DFT results

When tetragonal C (carbon) in I4/mmm, tetragonal is calculated with r2SCAN+D3(BJ)-ATM, the DOS near EF (about ±0.2 eV) is 0.380 states/eV per atom and the avg. Fermi velocity vF is 8.463 10⁵ m/s. When tetragonal Cu₆Ni₂Co₃Rh in I4/mmm, tetragonal is calculated with mBEEF (remark: doubtful: it includes the strain energy of another functional's geometry), the E_f is 0.1 eV atom⁻¹. When ε1-copper germanide (+2% uniaxial strain along [100]) is calculated with DFT-PBEsol, the DOS near EF (about ±0.2 eV) is 0.269 states/eV per atom, the elastic strain energy is 2.115 meV atom⁻¹ and the stress along the uniaxial loading direction (positive for tension) is 2.777 GPa. We ran MACE-MPA-0 (machine-learned potential) on MgLuCu2 in Fm-3m and found that its mean atomic volume is 18 A^3/atom. We ran DFT-PBEsol on Ni8Sn3 in C2/m and found that its incompressibility is 182 GPa. We ran DFT-HSE06 on monoclinic Ta₂FeInO₈ in Cm, monoclinic and found that its E_f is -2.4 eV atom⁻¹. When monoclinic ZrSrSbPO₈ in Cm, monoclinic is calculated with DFT-PBEsol, the E_f is -2.5 eV atom⁻¹. We ran DFT-HSE06 on trigonal SnFe₂Sr₃Se₉ in P3̄m1, trigonal and found that its DOS near EF (about ±0.4 eV) is 0.407 states/eV per atom, its spin polarization ratio near the Fermi energy is 23.25 % and its maximum spin magnetic moment on a single atom is 3.393 Bohr magnetons. We ran DFT-r2SCAN on rhombohedral Hf₂Sc₃N₄ in R3̄m, rhombohedral (-0.5% uniaxial strain along [0001]) and found that its lattice parameter a is 3.200 Å, its lattice parameter c is 39.18 Å, its density ρ is 7.854 g cm⁻³, its avg. NN distance rNN is 2.239 Å, its d_min(Sc–first shell) is 2.222 Å and its maximum first-shell Sc–neighbour separation r_max is 2.260 Å. We ran r2SCAN+rVV10 on orthorhombic Al₂Ni₂PtCu in Amm2, orthorhombic (-1.6% uniaxial strain along [001]) and found that its mean atomic volume is 12 A^3/atom. When Ti3SnO8 in P2 (-0.75% uniaxial strain along [100]) is calculated with r2SCANh, the theoretical VBM–CBM gap is 3.7 eV. When tetragonal BiInBa₂O₆ in P4/mmm, tetragonal (P4/mmm order with 33% unlike pairs) is calculated with DFT-PBEsol, the energy relative to the Fm3̄m ordering is 25.24 meV atom⁻¹. We ran optB86b-vdW on hexagonal dinickel silicide and found that its DOS near EF (about ±0.2 eV) is 0.554 states/eV per atom. We ran DFT-r2SCAN on orthorhombic Bi₄In₂CaBa in Imma, orthorhombic (on the lattice of BaCaMg2Bi4) and found that its avg. NN distance rNN is 3.181 Å and its average nearest-neighbor distance at the 8-coordinate In site is 3.238 Å. When rhombohedral BiFe₂LaO₆ in R3̄, rhombohedral is calculated with DFT (LDA) (remark: not the ground state), the magnetization M is 1.0 μB/atom. When Pt6Zn3Al2Ga in Cmmm is calculated with DFT-r2SCAN, the DOS near EF (about ±0.4 eV) is 0.245 states/eV per atom. We ran PBEsol0 on antiferrodistortive strontium titanate (-3% biaxial strain in the (001) plane, other dimensions held) and found that its theoretical VBM–CBM gap is 4.4 eV. Experiment gives SrTiO3 (perovskite, I4/mcm) a band gap of 3.25 eV (single crystal, 8 K, time-gated photoluminescence). When monoclinic Sn₂TiWSe₈ in C2/m, monoclinic (-1% biaxial strain in the (001) plane) is calculated with DFT-PBEsol, the mean atomic volume is 24 A^3/atom. When orthorhombic Ag₃FeF₇ in Cmmm, orthorhombic is calculated with DFT-PBEsol, the DOS near EF (about ±0.4 eV) is 0.540 states/eV per atom, the spin polarization ratio near the Fermi energy is 36.36 % and the maximum spin magnetic moment on a single atom is 3.979 Bohr magnetons. When monoclinic Ga₅Cu₂Ag in Cm, monoclinic (on the lattice of AgCu2Al5) is calculated with DFT-PBEsol, the DOS near EF (about ±0.2 eV) is 0.306 states/eV per atom. We ran DD-r2SCANH on SiBr3 in R-3 and found that its theoretical VBM–CBM gap is 7.0 eV. We ran DFT-r2SCAN on orthorhombic Zn₂Pb₃Se₂Te₃ in Imm2, orthorhombic (remark: doubtful: the gap is so narrow that the bands may be inverted) and found that its conduction-band effective mass is 0.72 m₀. When Ni12AlAs3 in P4/mmm is calculated with vdW-DF-C09, the DOS near EF (about ±0.4 eV) is 0.798 states/eV per atom. We ran DFT-PBEsol on tetragonal TlFe₂Se₂ in I4/mmm, tetragonal and found that its magnetization M is 1.1 μB/atom.